| formula | space group | case | method | remark | result | experiment |
|---|---|---|---|---|---|---|
| NaLaHf2O6 | Fm-3m | - | r²SCAN | doubtful | lattice constant a 8.179 Å | - |
| Mg3SSe2 | I-4m2 | - | SevenNet-0 (machine-learned potential) | - | formation energy -1.30 eV per atom | - |
| NiB | Pm-3m | - | GGA-PBE | - | density of states within about 0.2 eV of the Fermi level 0.464 states/eV per atom | - |
| In2GaAlSb4 | P3m1 | -3.6% (11-20) biaxial strain | GGA-PBE | - | density of states within about 0.2 eV of the Fermi level 0.033 states/eV per atom; mean in-plane stress, positive in tension -3.028 GPa | - |
| common salt (NaCl) | - | - | PBE+D3(BJ) | - | bulk modulus 28 GPa | bulk modulus = 26.6 GPa (4.2 K) |
| Al4TeSe2S | P3m1 | +1.6% uniaxial strain along [1-100] | r²SCAN+D3(BJ) | - | calculated smallest direct gap 1.714 eV | - |
| Sc3BPb | Pm-3m | - | GGA-PBEsol | - | formation energy -0.55 eV per atom | - |
| TiBr2 | - | sheet, +1.2% uniaxial strain along a shortest lattice vector | GGA-PBEsol | doubtful: the gap is so narrow that the bands may be inverted | hole mass (harmonic mean over directions) 1.611 m_e | - |
| Mo4SeTe7 | P3m1 | - | rev-vdW-DF2 | - | density 7.597 g/cm³; mean distance to the nearest neighbour 2.702 Å; lattice constant a 3.505 Å; lattice constant c 27.86 Å; mean distance from the Mo site to its 6 nearest neighbours 2.708 Å | - |
| MgZnO2 | Pmn21 | at 10 GPa | PET-MAD-S 1.6 (machine-learned potential) | - | volume 11.0 Å³ per atom | - |
| Sc3B2N5 | C2/m | - | GGA-PBE | - | formation energy -0.69 eV per atom | - |
| ZrC | P63mc | -3% biaxial strain in the (0001) plane | GGA-PBEsol | - | strain normal to the (0001) plane 4.659 % | - |
| Cd8S5Se3 | P3m1 | - | GGA-PBEsol | - | hole mass (harmonic mean over directions) 0.294 m_e | - |
| HfSTe | - | atomically thin sheet, isotropic in-plane strain of +1.5% | GGA-PBEsol | - | energy relative to the unstrained cell 3.990 meV/atom; mean in-plane stress, positive in tension 1.190 N/m | - |
| Cd4S2SeTe | P3m1 | - | HSE | - | calculated smallest direct gap 0.828 eV | - |
| In4Al3P3As4 | R3m | -1% (0001) biaxial strain | GGA-PBE | - | volume 25.4 Å³ per atom | - |
| MgCoO2 | Ama2 | - | MACE-MPA-0 (machine-learned potential) | without LO-TO splitting | highest zone-center phonon frequency 548 cm⁻¹ | - |
| NiTeSe | P3m1 | - | GGA-PBEsol | - | density of states within about 0.2 eV of the Fermi level 0.485 states/eV per atom; mean Fermi velocity 5.537 10⁵ m/s | - |
| V3GeN | Cmcm | under 5 GPa | PET-MAD-S 1.6 (machine-learned potential) | - | volume 11.4 Å³ per atom | - |
| ZnNiTi2O6 | R3 | - | PET-OMat-S (machine-learned potential) | - | volume 10.5 Å³ per atom | - |
| O3-NaScO2 | - | - | GGA-PBEsol | without LO-TO splitting | highest zone-center phonon frequency 528 cm⁻¹ | - |
| Cu2AuSb | F-43m | - | MACE-MPA-0 (machine-learned potential) | - | lowest optical phonon at the zone centre (negative if imaginary) 57.28 cm⁻¹ | - |
| MgCdTe2 | P-4m2 | +1.2% uniaxial strain along [001] | GGA-PBE | doubtful: it includes the strain energy of another functional's geometry | energy relative to the unstrained cell -0.499 meV/atom | - |
| gold (Au) | - | - | SevenNet-l3i5 (machine-learned potential) | - | volume 18.1 Å³ per atom | volume = 16.88 Å³/atom (293 K, diffraction) |